{"formula": "NaBa2AgBr6", "sg": "R3, No. 146", "xc": "r²SCAN", "static dielectric constant ε0": 7}
{"formula": "NaBeAs", "sg": "P4/nmm, No. 129", "xc": "GGA-PBEsol", "static dielectric constant ε0": 14}
{"formula": "NaAlSe2", "sg": "R-3m, No. 166", "xc": "GGA-PBEsol", "static dielectric constant ε0": 14}
{"formula": "CaMg2BiAs", "sg": "P3m1", "xc": "GGA-PBEsol", "remark": "doubtful", "static dielectric constant ε0": 19}
{"formula": "Ca2InPN4", "sg": "Pmn21, No. 31", "xc": "r2SCAN+D4", "static dielectric constant ε0": 11}
{"formula": "MgSnPAs", "sg": "I212121, No. 24", "xc": "GGA-PBEsol", "remark": "doubtful", "static dielectric constant ε0": 13}
{"formula": "BeMg3SeTeS2", "sg": "Cm", "case": "-1.6% uniaxial strain along [010]", "xc": "GGA-PBEsol", "static dielectric constant ε0": 8}
{"formula": "Mg6SSe2Te3", "sg": "Pm, No. 6", "case": "-2.4% biaxial strain in the (100) plane", "xc": "r²SCAN", "static dielectric constant ε0": 7}
{"formula": "scheelite-type SrMoO4", "sg": "I41/a", "case": "+0.75% biaxial strain in the (001) plane", "xc": "GGA-PBEsol", "static dielectric constant ε0": 10, "experiment": "unstrained SrMoO4 (I41/a): static permittivity = 9.49 (ceramic, microwave frequency)"}
{"formula": "YAsO3", "sg": "R3m, No. 160", "xc": "GGA-PBEsol", "static dielectric constant ε0": 7}
{"formula": "La2NSeF", "sg": "C2/m, No. 12", "xc": "GGA-PBEsol", "static dielectric constant ε0": 19}
{"formula": "NaLiSrSiO4", "sg": "I-4, No. 82", "case": "-1% biaxial strain in the (001) plane", "xc": "r²SCAN", "static dielectric constant ε0": 9}
{"formula": "Na4H2O2BrCl", "sg": "Pm, No. 6", "xc": "r2SCAN+D4", "static dielectric constant ε0": 6}
{"formula": "SrCaZn2Cl8", "sg": "I-4, No. 82", "case": "+1.8% shear strain between [001] and [110]", "xc": "r²SCAN", "static dielectric constant ε0": 9}
{"formula": "Li3PS4", "sg": "I-42m", "xc": "r2SCAN+D3(BJ)", "static dielectric constant ε0": 6}
{"formula": "CdLuNO", "sg": "Pmma", "case": "on the lattice of MgLuNO", "xc": "r²SCAN", "remark": "doubtful", "static dielectric constant ε0": 12}
{"formula": "rock-salt CaO", "sg": "Fm-3m", "case": "at 4 GPa", "xc": "LDA", "static dielectric constant ε0": 14, "experiment": "CaO (NaCl type, Fm-3m) at ambient pressure: static permittivity = 11.8"}
{"formula": "fergusonite lutetium orthotantalate", "sg": "C2/c, No. 15", "case": "-1.5% uniaxial strain along [001], other dimensions held", "xc": "r²SCAN", "static dielectric constant ε0": 18, "experiment": "unstrained LuTaO4 (M'-type fergusonite, P2/a, P2/c): static permittivity = 16.2 (ceramic, 300 K, infrared reflectivity fit)"}
{"formula": "MgCdZn2S4", "sg": "I-4", "xc": "GGA-PBEsol", "static dielectric constant ε0": 9}
{"formula": "SrCaS2", "sg": "R-3m, No. 166", "xc": "GGA-PBEsol", "static dielectric constant ε0": 12}
{"formula": "SrCaO2", "sg": "I41/amd, No. 141", "xc": "SOGGA11", "static dielectric constant ε0": 39}
{"formula": "Ca6HfSe5S3", "sg": "Fmm2, No. 42", "xc": "r²SCAN", "static dielectric constant ε0": 12}
{"formula": "RbLiSnCl6", "sg": "P312, No. 149", "xc": "r2SCAN+D3(BJ)", "static dielectric constant ε0": 6}
{"formula": "scheelite-type calcium molybdenum oxide", "xc": "r²SCAN", "static dielectric constant ε0": 11, "experiment": "static permittivity = 10.79"}
{"formula": "CaAl2C2", "sg": "P-3m1, No. 164", "xc": "GGA-PBEsol", "static dielectric constant ε0": 20}
{"formula": "CaSnF6", "sg": "Fm-3m, No. 225", "case": "at 4 GPa", "xc": "GGA-PBEsol", "static dielectric constant ε0": 5}
{"formula": "Na2ZnSnSe4", "sg": "I-42m, No. 121", "xc": "GGA-PBEsol", "remark": "doubtful", "static dielectric constant ε0": 9}
{"formula": "Au2InScSe3S", "sg": "P1, No. 1", "xc": "r²SCAN", "static dielectric constant ε0": 16}
{"formula": "Li7TaO6", "sg": "R3", "case": "+1.2% biaxial strain in the (0001) plane", "xc": "GGA-PBEsol", "static dielectric constant ε0": 13}
{"formula": "Ba4H4AtCl3", "sg": "I4mm", "xc": "GGA-PBEsol", "static dielectric constant ε0": 12}
{"formula": "Cd4ZnS4Se", "sg": "R3m, No. 160", "case": "+3.6% biaxial strain in the (0001) plane", "xc": "GGA-PBEsol", "remark": "doubtful", "static dielectric constant ε0": 11}
{"formula": "Ba3LaY3O9", "sg": "R3, No. 146", "xc": "GGA-PBEsol", "static dielectric constant ε0": 20}